Computed values

* PtS in P42/m, Cr substituting for Pt (site 3 of 3), 1 in 16: CAM-B3LYP theoretical max. energy gap near EF 4.143 eV, theoretical HOMO-LUMO energy gap ΔEHL 4.143 eV, M_tot per cell 4 Bohr magnetons, largest local magnetic moment (spin contribution) 3.601 Bohr magnetons; vs lab value: undoped PtS (P42/mmc): band gap = 0.64 eV (thermal gap)
* Ga3AlP3Sb in Pmm2, neutral Ga-on-Sb antisite, 32-atom cell: HSE theoretical max. energy gap near EF 0.506 eV, theoretical HOMO-LUMO energy gap ΔEHL 0.000 eV, largest local magnetic moment (spin contribution) 0.000 Bohr magnetons
* GeBi2Te4 in R-3m, Be substituting for Bi, 1 in 8: HSE theoretical max. energy gap near EF 1.015 eV, theoretical HOMO-LUMO energy gap ΔEHL 0.000 eV; vs lab value: undoped GeBi2Te4 (R-3m): band gap = 0.18 eV
* In2Ga2P3As in P3m1: HSE theoretical max. energy gap near EF 0.968 eV, theoretical HOMO-LUMO energy gap ΔEHL 0.968 eV
* chalcopyrite AgGaS2 in I-42d: DD-r²SCANH theoretical max. energy gap near EF 2.621 eV, theoretical HOMO-LUMO energy gap ΔEHL 2.621 eV; vs lab value: band gap = 2.7 eV (chalcopyrite, 298 K)
* Mg2CdZn2O5 in Imm2, Hg substituting for Zn (site 1 of 2), 1 in 10: evGW0@PBEsol theoretical max. energy gap near EF 1.896 eV, theoretical HOMO-LUMO energy gap ΔEHL 1.896 eV
* NaSrVF6 in P312, point defect F_{i}^{0}, 27-atom supercell: HSE (remark: doubtful) theoretical max. energy gap near EF 3.061 eV
* spinel ZnGa2O4 in Fd-3m, point defect Se_{Zn}, 1 of 4 replaced: HSE theoretical max. energy gap near EF 2.093 eV, theoretical HOMO-LUMO energy gap ΔEHL 2.093 eV
* cubic MgO2, point defect Ca_{Mg}, 1 of 16 replaced: r²SCAN+D3(BJ)-ATM theoretical max. energy gap near EF 4.614 eV, theoretical HOMO-LUMO energy gap ΔEHL 4.614 eV; vs lab value: MgO2 (Pa-3): optical gap = 4.41 eV (nanostructure, UV-Vis absorption)
* β-Al2TiO5 in Cmcm, point defect Cr_{Al}, 8.33% Cr-doped: RS-DDH theoretical max. energy gap near EF 4.769 eV, theoretical HOMO-LUMO energy gap ΔEHL 4.769 eV, M_tot per cell 3 Bohr magnetons, largest local magnetic moment (spin contribution) 2.534 Bohr magnetons
* W2MoS5Te in P3m1: HSE06+D3(BJ) theoretical max. energy gap near EF 0.685 eV, theoretical HOMO-LUMO energy gap ΔEHL 0.685 eV
* HfSnSe4 in P-3m1, point defect Cl_{Se} (next to 3 Sn), 1 of 16 replaced: r²SCAN+rVV10 theoretical max. energy gap near EF 0.499 eV, theoretical HOMO-LUMO energy gap ΔEHL 0.000 eV
* K2B2S7 in P-1, point defect V_{S}^{0} (site 2 of 4), 44-atom supercell: r²SCAN+rVV10 theoretical max. energy gap near EF 2.634 eV, theoretical HOMO-LUMO energy gap ΔEHL 2.634 eV
* NaScBi2O6 in R3, Te substituting for Bi (site 1 of 2), 12.5% Te: GGA-PBEsol (remark: doubtful) theoretical max. energy gap near EF 0.947 eV
* tetragonal PbTiO3 in P4mm: PBEsol+U theoretical max. energy gap near EF 2.182 eV, theoretical HOMO-LUMO energy gap ΔEHL 2.182 eV
* K2Te5 in C2/m, point defect As_{Te} (4-fold site), 1 of 20 replaced: HSE theoretical max. energy gap near EF 0.716 eV, theoretical HOMO-LUMO energy gap ΔEHL 0.000 eV
* orthorhombic Cu2ZnSiS4: TM theoretical max. energy gap near EF 1.506 eV, theoretical HOMO-LUMO energy gap ΔEHL 1.506 eV; vs lab value: band gap = 2.99 eV (wurtz-stannite, indirect, E perpendicular to c, extrapolated to 0 K)
* In3Ga5P6As2 in R3m, point defect V_{In}^{0} (site 1 of 3), 48-atom supercell: MS-PBEl theoretical max. energy gap near EF 0.292 eV, theoretical HOMO-LUMO energy gap ΔEHL 0.000 eV
* Sc4Al4SO11 in P1, close pair: RS-DDH theoretical max. energy gap near EF 5.480 eV, theoretical HOMO-LUMO energy gap ΔEHL 5.480 eV
* In5GaAs6 in P3m1: HSE theoretical max. energy gap near EF 0.310 eV, theoretical HOMO-LUMO energy gap ΔEHL 0.310 eV
* LaYO3 in P6/mmm, point defect S_{O}, 1 of 18 replaced: GGA-PBEsol theoretical max. energy gap near EF 1.746 eV, theoretical HOMO-LUMO energy gap ΔEHL 1.746 eV
* BaO2 in Cmce: r²SCAN+D3(BJ) theoretical max. energy gap near EF 3.174 eV, theoretical HOMO-LUMO energy gap ΔEHL 3.174 eV
* SnGe3Te4 in R3m: HSE theoretical max. energy gap near EF 0.310 eV, theoretical HOMO-LUMO energy gap ΔEHL 0.310 eV
* In2Al2As3Sb in P3m1: TASK theoretical max. energy gap near EF 1.180 eV, theoretical HOMO-LUMO energy gap ΔEHL 1.180 eV
* HfZrN2O in I4mm: HSE theoretical max. energy gap near EF 2.845 eV, theoretical HOMO-LUMO energy gap ΔEHL 2.845 eV
* TlSe-type KInS2, point defect K_{i}^{0}, 32-atom supercell: HSE theoretical max. energy gap near EF 3.041 eV, theoretical HOMO-LUMO energy gap ΔEHL 0.000 eV
* GeSiCSn in I212121, point defect As_{Sn}, 1 of 8 replaced: EV93 theoretical max. energy gap near EF 0.256 eV, theoretical HOMO-LUMO energy gap ΔEHL 0.000 eV
* α-Zn3V2O8, point defect Ti_{Zn} (site 2 of 2), 1 of 6 replaced: HSE (remark: doubtful) theoretical max. energy gap near EF 1.897 eV; vs lab value: undoped Zn3V2O8 (Cmce): band gap = 2.96 eV (powder, UV-vis absorption edge with integrating sphere)
* monoclinic Na3ScF6: HSE theoretical max. energy gap near EF 9.322 eV, theoretical HOMO-LUMO energy gap ΔEHL 9.322 eV
* Ag2InGaTe4 in I-42m, point defect Al_{In}, 1 of 4 replaced: HSE theoretical max. energy gap near EF 0.708 eV, theoretical HOMO-LUMO energy gap ΔEHL 0.708 eV; vs lab value: AgGa0.5In0.5Te2 (alloy, I-42d): band gap = 1.12 eV (film, 295 K, optical absorption edge)
* K2Pb2Ge2O7 in P-3, point defect V_{O}^{0} (2-fold site), 26-atom supercell: HSE theoretical max. energy gap near EF 4.020 eV, theoretical HOMO-LUMO energy gap ΔEHL 4.020 eV
* Cs2Mn3Te4 in Ibam: PBE0 (remark: not the ground state) theoretical max. energy gap near EF 2.722 eV, theoretical HOMO-LUMO energy gap ΔEHL 2.722 eV, largest local magnetic moment (spin contribution) 4.665 Bohr magnetons